DFT results

DFT (PBEsol) predicts that rhombohedral ordered Ba0.5Ca0.5F2 (R-3m) has a lowest optical phonon at the zone centre (negative if imaginary) of 93.31 cm⁻¹, a mean electronic relative permittivity of 2.388, a long-wavelength refractive index (mean over directions) of 1.545 and a birefringence (extraordinary less ordinary index) of 0.010.
DFT (r2SCAN) gives hexagonal Mn2IrCoGe2 (P-6m2) (+2% biaxial strain in the (0001) plane) (remark: doubtful) an energy relative to the unstrained cell of 13.02 meV/atom and a mean in-plane stress, positive in tension of 7.210 GPa.
DFT (PBEsol) gives Co2NiCu (Imm2) (+2.4% shear strain between [100] and [010]) a density of states within about 0.2 eV of the Fermi level of 1.091 states/eV per atom, a mean Fermi velocity of 2.561 10⁵ m/s, a spin polarisation near the Fermi level of -71.26 %, a largest spin moment on one atom of 1.626 μB, an energy relative to the unstrained cell of 1.351 meV/atom and a shear stress of 1.701 GPa.
GFN1-xTB (tight binding) predicts that zinc-blende Si0.5Ge0.5 (F-43m) has a longitudinal speed of sound in a polycrystal of 5.974 km/s, a transverse speed of sound in a polycrystal of 3.302 km/s and an elastic Debye temperature of 384.4 K.
Experiment gives unstrained SnO2 (rutile, P42/mnm) a band gap of 3.7 eV (0 K). GW (G0W0 from PBE) predicts that anatase-type SnO2 (-1.5% biaxial strain in the (100) plane) has a calculated band gap of 3.38 eV.
SevenNet-l3i5 (machine-learned potential) gives rhombohedral Na2TaSbO6 (R-3) a volume of 12.0 Å³ per atom.
DFT (PBEsol) gives tetragonal Ca2TiRuO6 (P4/mmm) (remark: doubtful: it includes the strain energy of another functional's geometry) a formation energy of -2.54 eV per atom.
In the lab, SiO2 (P42/mnm) shows an optical gap of 8.75 eV (single crystal, 290 K, optical absorption threshold). DFT (r2SCAN) gives alpha-quartz SiO2 (P3121) a calculated smallest direct gap of 6.527 eV.
PBEsol+D3 predicts that trigonal Cd3SeTe2 (P3m1) has a bulk modulus of 49 GPa.
SevenNet-l3i5 (machine-learned potential) predicts that orthorhombic RuCo2Ni3Si3 (Amm2) (remark: doubtful: it relaxed to a cell whose proportions differ from the given one's by over 8%) has a lowest optical phonon at the zone centre (negative if imaginary) of 108.2 cm⁻¹.
DFT-LDA gives Mo4SSe5Te2 (Pm) (remark: doubtful: it includes the strain energy of another functional's geometry) a formation energy of -0.58 eV per atom.
DFT (r2SCAN) gives orthorhombic Al5P2As2Sb (Imm2) a volume of 23.1 Å³ per atom.
DFT (PBE) gives tetragonal BaSrTa2O6 (P4/mmm) (+1.6% uniaxial strain along [100]) an energy relative to the unstrained cell of 2.666 meV/atom and a uniaxial stress, positive in tension of 4.003 GPa.
rigid-ion Morse (force field) gives Ba2ZrTiO6 (P4/mmm) (+1.6% uniaxial strain along [001]) an energy relative to the unstrained cell of 2.601 meV/atom and a uniaxial stress, positive in tension of 3.675 GPa.
DFT-LDA gives NiTaNbMo3 (Cmm2) a density of states within about 0.2 eV of the Fermi level of 0.743 states/eV per atom.
Experimentally, La2O3 (P-3m1) has a band gap of 5.5 eV. HSE06@PBE predicts that orthorhombic La2O3 (Pbcn) has a calculated band gap of 5.74 eV.
r2SCAN+D3(BJ) gives NbMo2TaS8 (P-6m2) (at 4 GPa) a volume of 17.5 Å³ per atom.
PET-OMat-S (machine-learned potential) gives monoclinic ScIn3B2N6 (Cm) a formation energy of -0.19 eV per atom.
PBE0@PBE gives rhombohedral HgMgSeTe (R3m) (+2.25% shear strain between [11-20] and [0001]) a calculated smallest direct gap of 1.660 eV.
DFT (PBE) gives orthorhombic NiCo2Si6 (Immm) a calculated band gap of 0.00 eV.
SevenNet-l3i5 (machine-learned potential) predicts that trigonal B2NP (P3m1) (remark: doubtful: it relaxed to a cell whose proportions differ from the given one's by over 8%) has a formation energy of -0.30 eV per atom.
DFT (PBE) gives rutile TiO2 (P42/mnm) (at 5 GPa) a change in volume of -2.296 %.
In experiments on Fe2TeO6 (P42/mnm), the volume is 10.71 Å³/atom (diffraction). DFT (PBEsol) predicts that tetragonal Fe2TeO6 (P42/mnm) (no spin) has a volume of 9.7 Å³ per atom.
SevenNet-l3i5 (machine-learned potential) predicts that RuCoSi2 (P21) has a formation energy of -0.59 eV per atom.